{"formula": "CGe₃", "sg": "C2/m, no. 12", "xc": "LDA+SOC", "density of states N(E) averaged over approximately EF ± 0.2 eV [states/eV per atom]": 0.078}
{"formula": "Ag₂CoNi", "sg": "Pmm2, no. 25", "case": "at a pressure of 12 GPa", "xc": "PBEsol", "density of states N(E) averaged over approximately EF ± 0.2 eV [states/eV per atom]": 1.021, "spin polarisation of the electronic states near the Fermi level [%]": -66.30, "largest local magnetic moment (spin contribution) [μB]": 1.663}
{"formula": "ordered Zr₀.₅Ti₀.₅Si", "sg": "P2₁/m, no. 11", "case": "-3% biaxial strain parallel to (100)", "xc": "PET-OMat-S (machine-learned potential)", "atomic volume [Å^3/atom]": 15.7}
{"formula": "α-CdO₄S", "case": "-3% uniaxial strain parallel to [001]", "experimental value": "unstrained CdO4S (Pmn21): volume = 12.12 Å³/atom (diffraction)", "xc": "MACE-MPA-0 (machine-learned potential)", "atomic volume [Å^3/atom]": 12.6}
{"formula": "CaPbHf2O6", "sg": "Pmm2", "xc": "BLYP", "remark": "doubtful: it includes the strain energy of another functional's geometry", "E_form [eV/atom]": -3.01}
{"formula": "AsCd₂I", "sg": "R3m, no. 160", "xc": "PBEsol", "atomic volume [Å^3/atom]": 32.6}
{"formula": "AuI₆InRb₂", "sg": "P4/mmm, no. 123", "xc": "LDA", "remark": "doubtful: it includes the strain energy of another functional's geometry", "E_form [eV/atom]": -1.02}
{"formula": "ordered PbS₀.₅Se₀.₅", "sg": "P2/m, no. 10", "xc": "r2SCAN", "remark": "doubtful: it includes the strain energy of another functional's geometry", "E_form [eV/atom]": -0.69}
{"formula": "AlGaO₆Sc₂", "sg": "R3, no. 146", "xc": "MACE-MPA-0 (machine-learned potential)", "atomic volume [Å^3/atom]": 10.6}
{"formula": "AlNbO₆Pb₂", "sg": "P4/mmm, no. 123", "case": "+1% biaxial strain parallel to (001)", "xc": "LDA", "strain perpendicular to the (001) plane [%]": -0.757}
{"formula": "Ge₃Sc₂Se₃Te₃", "sg": "C2/m, no. 12", "case": "-0.8% uniaxial strain parallel to [001]", "xc": "PBE", "distance from scandium to the furthest atom in its first coordination sphere [Å]": 3.030, "mean ε_trans [%]": 0.230}
{"formula": "cubic perovskite O₃SrTi", "experimental value": "highest zone-centre phonon = 546 cm⁻¹ (cubic perovskite, earlier experimental reports)", "xc": "PET-OMat-S (machine-learned potential)", "remark": "without LO-TO splitting", "ω_max(Γ) [1/cm]": 510}